DFT results

| Crystal | Space group | Case | Functional | Remark | Result | measured |
|---|---|---|---|---|---|---|
| ordered NiGe0.5Si0.5 | Pmc2_1, #26 | - | PET-OMat-S (machine-learned potential) | - | volume per atom 12.9 Å3/atom | - |
| bcc indium metal | - | (111) surface, 14.3 Å thick film | PBE+D3(BJ) | doubtful: it includes the strain energy of another functional's geometry | surface energy per unit area 0.54 J m-2 | In (I4/mmm): mean surface energy = 0.674 J/m² (high temperature, near melting point) |
| wurtzite zinc telluride | - | (10-10) surface, 3.8 Å thick film | WC | doubtful: it includes the strain energy of another functional's geometry | surface energy per unit area 0.33 J m-2 | ZnTe (F-43m): surface energy = 0.56 J/m² ((110) face, fracture energy, fracture experiments) |
| hexagonal dilithium peroxide | - | (11-20) surface, 7.9 Å thick film | rSCAN | - | calculated electronic band gap 2.36 eV | bulk LiO (P63/mmc): optical gap = 3.0 eV (powder, 295 K, UV/Vis diffuse reflectance) |
| diamond-cubic Ge | Fd-3m | neutral Ge vacancy, 32-atom cell, from the pure elements | DFT-PBEsol | - | formation enthalpy 2.49 eV | Ge (Fd-3m): vacancy formation energy = 2 eV (quenching) |
| TlIn2I3 | - | sheet | DFT (LDA) | - | mixing enthalpy ΔH_mix with respect to InI and TlI in the same 2D structure 0.148 meV/atom | - |
| Ga2InSbAs2 | P3m1, #156 | - | DFT (LDA) | - | volume per atom 25.8 Å3/atom | - |
| orthorhombic palladium disulfide | - | 2D slab, thickness of 2 layers | DFT (LDA) | - | ionization energy 5.42 eV | - |
| FeB-type titanium monosilicide | Pnma, #62 | (010) surface, 9.1 Å thick film | DFT-PBE | doubtful: it includes the strain energy of another functional's geometry | surface energy per unit area 1.93 J m-2 | - |
| Sr2BN2Br | R-3m, #166 | neutral Sr-site vacancy, supercell size: 24 atoms | HSE06@PBE | - | calculated largest E_g near the Fermi energy 2.345 eV; calculated energy gap between occupied and unoccupied states 1.024 eV; net μ_spin per cell 2 Bohr magnetons; highest spin moment of any atom 0.162 Bohr magnetons | - |
| ordered Si0.75Ge0.25O2 | C2, #5 | - | DFT-HSE06 | - | calculated largest E_g near the Fermi energy 6.575 eV; calculated energy gap between occupied and unoccupied states 6.575 eV | - |
| ordered PtGe0.5Si0.5 | P2_1/m, #11 | (010) surface, 3.6 Å thick film | DFT-PBEsol | - | surface energy per unit area 1.14 J m-2 | - |
| ordered Mg0.125Zn0.875O | Pm, #6 | - | DFT-PBE | - | a 7.766 Å; b lattice parameter 3.293 Å; c-axis lattice parameter 7.766 Å | - |
| pre-perovskite lead titanium oxide | - | In atom occupying a Pb lattice site, 1/8 substitution | PBE0 | - | calculated energy gap between occupied and unoccupied states 2.179 eV; net μ_spin per cell 1 Bohr magnetons; highest spin moment of any atom 0.114 Bohr magnetons | - |
| NbBiS2Se2 | Pm, #6 | - | r2SCAN+rVV10 | doubtful: the gap is so narrow that the bands may be inverted | conduction-band effective mass 0.42 m0 | - |
| In4P3As | R3m | neutral In-on-P antisite (site 1 of 3), 32-atom cell | DFT (LDA) | - | net μ_spin per cell 0.000 Bohr magnetons; highest spin moment of any atom 0.000 Bohr magnetons | - |
| hexagonal tantalum diboride | - | (11-20) surface, 6.2 Å thick film | DFT-PBEsol | - | electron work function 4.88 eV | TaB2 (P6/mmm): work function = 4.09 eV (298 K) |
| 3R-copper indium oxide | - | - | r2SCAN+D3(BJ) | - | calculated largest E_g near the Fermi energy 0.684 eV; calculated energy gap between occupied and unoccupied states 0.684 eV | - |
| SnCuAg2 | Pmn2_1, #31 | - | DFT-PBEsol | - | volume per atom 16.8 Å3/atom | - |
| bcc Fe | Im-3m | (001) surface, 12.6 Å film | PET-OMat-S (machine-learned potential) | - | surface energy per unit area 2.67 J m-2 | Fe (bcc, Im-3m): mean surface energy = 2.1 J/m² |
| copper | - | - | DFT-r2SCAN | - | volume per atom 11.4 Å3/atom | volume = 11.81 Å³/atom (diffraction) |
| GeBi2Te4 | - | neutral Bi-site vacancy (site 1 of 2) in a sheet, +1% in-plane biaxial strain, 28-atom supercell | DFT-PBE | doubtful | electron work function 5.30 eV | - |
| Sr2HfNbO6 | P21/c | - | SevenNet-0 (machine-learned potential) | - | bulk modulus 151 GPa | - |
| Pd3Ir | P-3m1, #164 | (10-10) surface, 4.7 Å thick film | DFT (LDA) | - | average DOS within approximately ±0.2 eV of the Fermi level 1.407 states/eV per atom | - |
| rock salt hafnium mononitride | - | (001) surface, 6.8 Å thick film | DFT-PBEsol | - | average DOS within approximately ±0.2 eV of the Fermi level 0.310 states/eV per atom | - |
| AgLi5Cl6 | C2/m, #12 | neutral Li-site vacancy (site 3 of 3), supercell size: 24 atoms | RPBE+D3 | - | net μ_spin per cell 1 Bohr magnetons; highest spin moment of any atom 0.215 Bohr magnetons | - |
| gamma-SnF2 | P41212 | In substituting for Sn, 12.5% In | PBE0@PBE | - | calculated energy gap between occupied and unoccupied states 2.033 eV; net μ_spin per cell 1 Bohr magnetons; highest spin moment of any atom 0.296 Bohr magnetons | - |
| ordered Ge0.5Si0.5S2 | I-4, #82 | neutral Si-site vacancy, pure-element reservoirs, 30-atom supercell | DFT-PBE | - | formation enthalpy 3.53 eV | - |
| AgCoAs4 | P2_1/c, #14 | - | DFT-PBE | - | average DOS within approximately ±0.4 eV of the Fermi level 0.465 states/eV per atom | - |
| MgZn3O4 | Cm | Ga substituting for Zn (site 1 of 3), under -2.4% of biaxial strain in the (11-20) plane, 1 in 12 | DFT-PBEsol | - | a 5.488 Å; b lattice parameter 3.355 Å; c-axis lattice parameter 10.10 Å; average distance from the dopant site to its 4 nearest neighbors 1.882 Å; relative change in mean atomic volume 0.527 % | - |
| B1 cadmium(II) sulfide | - | (110) surface, 5.7 Å thick film | DFT-PBE | - | electron work function 4.85 eV | CdS (wurtzite, P63mc): work function = 4.4 eV (n-type) |
| ordered Cd0.5Hg0.5S0.5Te0.5 | P3m1, #156 | neutral Te-site vacancy, pure-element reservoirs, 36-atom supercell | PET-OMat-S (machine-learned potential) | - | formation enthalpy 1.22 eV | - |